DFT results

[HSE06] Ag2 Ba1 S4 Si1 [I-42m]: computed least direct gap = 2.63 eV, computed band gap with spin-orbit coupling = 2.04 eV, density = 4.55 g/cm³, energy above competing phases = -34 meV/atom; vs observed: smallest direct gap = 2.7 eV (powder, diffuse reflectance), band gap = 2.2 eV (powder, diffuse reflectance)
[HSE06] SrZnAsF [P4/nmm]: computed least direct gap = 1.49 eV, computed band gap with spin-orbit coupling = 1.39 eV
[HSE06] In1 Nb4 Se4 Te4 [R3m]: computed least direct gap = 1.07 eV
[HSE06] Al1 As1 O20 Si2 Y8 [P1]: computed least direct gap = 5.92 eV, computed band gap with spin-orbit coupling = 5.90 eV
[HSE06] La2 O5 Th1 [R-3m]: computed least direct gap = 5.69 eV
[HSE06] Al2 Hg1 S4 [P-42c]: computed least direct gap = 2.96 eV
[r2SCANh] Mg23 N16 Pt1 [P1]: computed least direct gap = 1.47 eV, density = 3.32 g/cm³
[PBEsol] As3 Bi1 O6 [P4332]: computed least direct gap = 3.23 eV
[r2SCAN+rVV10] Li2 Mg1 Si1 Te4 [I-42m]: computed least direct gap = 1.81 eV
[HSE06] F12 Mg3 Mo2 [P-421m]: computed least direct gap = 3.91 eV
[HSE06] H1 Mo1 O6 V1 [P-1]: computed least direct gap = 4.16 eV
[HSE06] Lu1 O14 Ti4 Y3 [R-3m]: computed least direct gap = 4.51 eV
[HSE06] calcium copper titanate (CaCu3Ti4O12) [Im-3]: computed least direct gap = 3.32 eV; vs observed: smallest direct gap = 2.2 eV (powder, optical absorption at room temperature)
[HSE06] SrHgS2 [Pnnm]: computed least direct gap = 3.66 eV, computed band gap with spin-orbit coupling = 3.55 eV
[r2SCAN+U] Fe4 O5 [Cmcm]: computed least direct gap = 1.18 eV
[HSE06] Ge2 O1 S1 [R-3]: computed least direct gap = 1.09 eV, computed band gap with spin-orbit coupling = 1.02 eV, density = 3.38 g/cm³, energy above competing phases = 184 meV/atom
[HSE06] Cu1 Hg1 Li3 S8 Si1 Sn1 Zn1 [P1]: computed least direct gap = 2.14 eV, computed band gap with spin-orbit coupling = 2.14 eV
[HSE06] Ir3 Li3 Pt2 Sn5 Ti5 [I-4m2]: computed least direct gap = 1.82 eV, computed band gap with spin-orbit coupling = 1.42 eV
[r2SCANh] Mg1 Mn5 O6 [P21]: computed least direct gap = 1.89 eV, density = 4.27 g/cm³, energy above competing phases = 20 meV/atom
[HSE06] Bi1 I1 Sr2 [C2/c]: computed least direct gap = 1.51 eV, computed band gap with spin-orbit coupling = 1.11 eV
[HSE06] 24R-silicon carbide [R3m]: computed least direct gap = 3.81 eV; vs observed: SiC (cubic, F-43m): smallest direct gap = 6.0 eV (300 K)
[HSE06] gallium(III) telluride (Ga2Te3) [Fd-3]: computed least direct gap = 1.15 eV
[HSE06] Ca3 Mo1 O6 [R3]: computed least direct gap = 4.17 eV
[HSE06] Bi1 O6 Sb1 Sr1 [P312]: computed least direct gap = 3.60 eV, computed band gap with spin-orbit coupling = 3.49 eV, density = 6.24 g/cm³, energy above competing phases = 16 meV/atom
[HSE06] CdSb2 [I4122]: computed least direct gap = 0.75 eV, computed band gap with spin-orbit coupling = 0.33 eV
[HSE06] Al1 Li1 N4 Si2 [Pc]: computed least direct gap = 6.35 eV
[HSE06] Rb2PdGeO4 [P21]: computed least direct gap = 3.82 eV, computed band gap with spin-orbit coupling = 3.72 eV
[HSE06] As2 Se1 Sr2 Th1 [P-3m1]: computed least direct gap = 1.62 eV, computed band gap with spin-orbit coupling = 1.07 eV
[r2SCAN] TiFe3Si2 [P-3m1]: computed least direct gap = 0.73 eV
[HSEsol] orthorhombic LuAP: computed least direct gap = 7.87 eV, density = 8.54 g/cm³, energy above competing phases = -9 meV/atom; vs observed: density = 8.34 g/cm³ (perovskite, single crystal)
[HSE06] O4 Se1 Te1 [Pca21]: computed least direct gap = 3.65 eV
[HSE06] Ag1 Al1 Po2 [I-42d]: computed least direct gap = 0.59 eV